Calculated properties

## Ga3NAs2 [P3m1], at 3 GPa
SevenNet-l3i5 (machine-learned potential) results
volume: 18.6 Å³ per atom

## iron gold fluoride (FeAuF6) [R-3, no. 148]
MACE-MPA-0 (machine-learned potential) results
volume: 15.3 Å³ per atom

## LaSe2 [Immm], +1.5% biaxial strain in the (010) plane
DFT (PBEsol) results
volume: 28.8 Å³ per atom

## Si [Ia-3], at 6 GPa
DFT (PBEsol) results
volume: 16.9 Å³ per atom
expt.: Si (Ia-3) at ambient pressure: volume = 18.26 Å³/atom (diffraction)

## SrZn2 intermetallic [Cmmm, no. 65]
DFT (PBEsol) results
remark: doubtful: the cell's symmetry or starting geometry may have kept it from a lower structure
volume: 24.1 Å³ per atom
expt.: SrZn2 (Imma): volume = 24.28 Å³/atom (diffraction)

## yttrium scandium gallium nitride (YScGaN3) [P3m1, no. 156], +0.5% strain applied along the [1-100] axis
DFT (PBEsol) results
volume: 11.6 Å³ per atom

## PdAu4Sn intermetallic [C2/m, no. 12]
DFT (PBEsol) results
volume: 17.4 Å³ per atom

## chromium cobalt germanide (CrCoGe) [P63/mmc, no. 194]
r2SCAN meta-GGA results
volume: 12.6 Å³ per atom
expt.: volume = 12.43 Å³/atom (300 K, diffraction)

## Sr2Sc2O5 [C2/m]
r2SCAN meta-GGA results
volume: 14.7 Å³ per atom

## TiIr intermetallic [Cmmm, no. 65], +0.75% isotropic strain within the (001) plane
optB86b-vdW results
volume: 15.0 Å³ per atom
expt.: unstrained TiIr (P4/mmm): volume = 15.21 Å³/atom (diffraction)

## Sr4ZnIn intermetallic [P4/mmm, no. 123]
r2SCAN meta-GGA results
volume: 39.1 Å³ per atom

## La2Rh intermetallic [R-3m, no. 166]
HSE06 hybrid DFT results
volume: 32.9 Å³ per atom